formula  space group  system  method  remark  volume per atom [Å3/atom]  measured
ordered Cs0.5Li0.5Cl  P4/nmm, #129  -  MACE-MPA-0+D3(BJ) (machine-learned potential)  -  28.1  -
h-boron nitride  -  -  LDA  -  8.7  volume = 9.04 Å³/atom (diffraction)
theta-aluminium oxide  C2/m, #12  at 3 GPa  PBEsol  -  9.3  Al2O3 (C2/m) at ambient pressure: volume = 9.37 Å³/atom (diffraction)
IrO2  P42/mnm  -1.2% biaxial strain in the (110) plane  PBEsol  -  10.3  unstrained IrO2 (P42/mnm): volume = 10.68 Å³/atom (diffraction)
L12 TaCo3  Pm-3m, #221  +0.8% biaxial strain in the (111) plane  HSE06  -  11.7  unstrained TaCo3 (Pm-3m): volume = 12.36 Å³/atom (diffraction)
Ca5As5P3  Cm, #8  -  r²SCAN  -  24.2  -
ordered Al0.5In0.25Ga0.25As0.25Sb0.75  Amm2, #38  -  AM05  -  29.0  -
CsNa2Bi  Pmmn  -1.5% uniaxial strain along [010]  HSE06  -  41.3  -
K5InO4  P2/m, #10  -  PBEsol  -  22.9  -
Ca3PbF8  Pm-3m, #221  -0.8% biaxial strain in the (001) plane  r²SCAN  -  14.2  -
SnO2 (stannic oxide)  P4_2/nmc, #137  -  MS-PBEl  -  11.7  SnO2 (P42/mnm): volume = 11.97 Å³/atom (diffraction)
GaAlNP  P3m1, #156  -  vdW-DF-cx  -  15.5  -
MgSc2SiO6  R-3  -  r2SCAN+D3(BJ)  -  9.7  -
NbAs2  C2/m  +1.5% biaxial strain in the (100) plane  PBEsol  -  18.1  unstrained NbAs2 (C2/m): volume = 18.01 Å³/atom (295 K, diffraction)
YPtGe3  I4mm  -  LDA  -  18.7  -
Cd2HgSeTe2  Cm, #8  -  PBEsol  -  32.2  -
ScZnAlO4  R3m, #160  -1.2% uniaxial strain along [0001]  PBEsol  -  10.7  -
Sn2Cu  C2/c  -  r2SCAN+SOC  -  22.0  -
InAl2As3  Imm2, #44  -  PBEsol  -  24.5  -
1T-ZrSe2  P-3m1  -  GFN1-xTB (tight binding)  doubtful: it relaxed to a cell whose proportions differ from the given one's by over 8%  24.5  -
PtAl5  I4/mcm, #140  -  HSE06  -  16.8  -
InAl3As2Sb2  Pm  -  PET-OMAD-S (machine-learned potential)  -  27.1  -
NbPt3  Pm-3m, #221  -0.5% biaxial strain in the (001) plane  HSE06  -  15.5  unstrained NbPt3 (P21/m): volume = 15.35 Å³/atom (diffraction)
SrCaGe2Se4  P2/m  -1.2% biaxial strain in the (001) plane  PBEsol  -  24.5  -
ScPtPdZn  I-4m2  -  PET-OMat-S (machine-learned potential)  -  16.1  -
ordered PtSn0.75Si0.25S  P1, #1  -  r²SCAN  -  18.8  -
MgGeP2O8  C2/m, #12  +2% uniaxial strain along [001]  r2SCAN+D3(BJ)  -  10.5  -
Sn3Ge2S10  P-3m1  -  rVV10  -  22.3  -
YNiAuZn  R3m, #160  +2.25% biaxial strain in the (0001) plane  MS-PBEl  -  18.7  -
Li6Cl2IBr3  P1, #1  -  r²SCAN  -  24.6  -
MgSnTe2  R-3m, #166  -  HSE06  -  29.2  -
Cd2Y6Ga3Si  I4mm, #107  -  r2SCAN+SOC  -  23.6  -